Compound	Symmetry	Method	Remark	Result	experimental value
GaTeI	P2$_{1}$/c	r2SCAN+rVV10	-	average QTAIM atomic volume of Ga 17.1 Å³; average QTAIM atomic volume of Te 39.8 Å³; average QTAIM atomic volume of I 48.3 Å³	-
Mn2AuC	R-3m	r2SCAN	-	plasma frequency 2.27 eV; v$_{F}$,rms 2.72 ×10⁵ m/s; ρλ 27.8 ×10⁻¹⁶ Ω m²; plasma frequency along the direction where it is lowest 1.51 eV; ω$_{p}$,max 2.57 eV; ρ$_{0λ}$ along the best axis 20.9 ×10⁻¹⁶ Ω m²	-
CsMg$_{4}$BiSb$_{2}$	P4/mmm	r2SCAN+rVV10	-	hole effective mass in the ab plane 1.4 m₀; effective mass of holes in the c direction 0.52 m₀	-
SrCa$_{3}$IrO$_{6}$	C2	r2SCAN	-	electron effective mass along a direction 5° from [001] 4.8 m₀; electron effective mass at 5° from the normal to the bc plane 30 m₀	-
Mg2SnS	R-3m	r2SCAN	-	principal EFG component V$_{zz}$ at the S site 1.74 ×10²¹ V/m²; asymmetry parameter of the electric field gradient at S 0.00; absolute value of eQV_zz/h at the sulfur nucleus 2.92 MHz; highest NQR transition frequency for S 1.46 MHz	-
Cr2Fe3Ge2	R3m	r2SCAN	-	shear modulus μ 56.0 GPa; elastic modulus 145 GPa; lateral contraction ratio ν 0.29; ρ 7.41 g/cm3; bulk modulus under hydrostatic loading 113 GPa; universal anisotropy factor A$_{U}$ 2.6	-
BaGeRuO5	C2/c	r2SCAN	-	magnetization M 0.0 μ_B/atom	-
CuMnTaO$_{6}$	P4$_{2}$nm	r2SCAN+U	-	abs(m$_{spin}$) on Cu (SOC) 1.00 μ_B; abs(m$_{spin}$) on Mn (SOC) 2.57 μ_B	-
Ag$_{2}$In$_{8}$Ga$_{3}$	Cmmm	r2SCAN	-	principal EFG component V$_{zz}$ at the Ag site 1.14 ×10²¹ V/m²; asymmetry parameter of the electric field gradient at Ag 0.74	-
SrGa2P2	P21/c	HSE06	-	computed bandgap 1.7 eV	-
Ca₄ErO₁₀B₃	No. 8	r2SCAN	4f levels left out	computed minimum direct energy gap 5.14 eV	-
CaB$_{2}$S$_{4}$	P2$_{1}$/c	r2SCAN	-	principal EFG component V$_{zz}$ at the Ca site -1.26 ×10²¹ V/m²; asymmetry parameter of the electric field gradient at Ca 0.22; absolute value of eQV_zz/h at the calcium nucleus 1.24 MHz; highest NQR transition frequency for Ca 0.264 MHz	-
CuSeO$_{3}$	P$\bar{1}$	r2SCAN+U	-	asymptotic Curie temperature -42 K	-
KSnCl3	R3c	r2SCAN+rVV10	-	normalized first moment of the occupied Cl 3p projected density of states about the VBM -2.34 eV	-
Co$_{4}$Ta$_{2}$O$_{9}$	P$\bar{3}$c1	r2SCAN+U	-	bulk elastic modulus 179 GPa	bulk modulus = 170.6 GPa (equation-of-state fit to high-pressure cell volumes)
LiRu$_{2}$Ga$_{3}$	Cmmm	r2SCAN	-	lightness (L*) 75; CIE a* -2; yellowness (b*) 8; CIELAB chroma 9	-
YPdSi3	I4mm	r2SCAN	-	density of states at the Fermi level 0.30 per eV per atom	-
Cs$_{2}$TiO(P$_{2}$O$_{7}$)	Pnma	r2SCAN	-	energy above the convex hull 8 meV/atom; cohesive energy 5.41 eV atom⁻¹; ρ 3.54 g/cm3	-
La$_{2}$Cu$_{2}$Ga$_{3}$	C2/m	r2SCAN	-	ρλ along the worst axis 19.4 ×10⁻¹⁶ Ω m²	-
Nb$_{3}$GeB	Cmcm	r2SCAN	-	imaginary part of the interband dielectric function at 0.5 eV 53; imaginary part of the interband dielectric function at 0.75 eV 44; imaginary part of the interband dielectric function at 1 eV 43; imaginary part of the interband dielectric function at 1.25 eV 37; imaginary part of the interband dielectric function at 1.5 eV 28; imaginary part of the interband dielectric function at 2 eV 20	-
CaLaNi$_{2}$P$_{2}$	P$\bar{3}$m1	r2SCAN	-	σ$_{abs}$/V for a small spherical nanoparticle in water at λ = 400–700 nm 21 μm²/μm³; σ$_{abs}$/V for a small spherical nanoparticle in water at λ = 700–1350 nm 9.3 μm²/μm³	-
Sr$_{5}$La$_{6}$Ta$_{4}$O$_{24}$	C2/c	r2SCAN	-	number of 2p electrons per oxygen atom in filled states 4.9; normalized first moment of the occupied O 2p projected density of states about the VBM -1.73 eV	-
CaPtZn$_{2}$	Pnma	r2SCAN	-	atomic volume 19 Å^3/atom	-
La$_{2}$Pd$_{5}$Zn$_{5}$	Pmmm	r2SCAN	-	imaginary part of the interband dielectric function at 3 eV 10; imaginary part of the interband dielectric function at 5 eV 6.3	-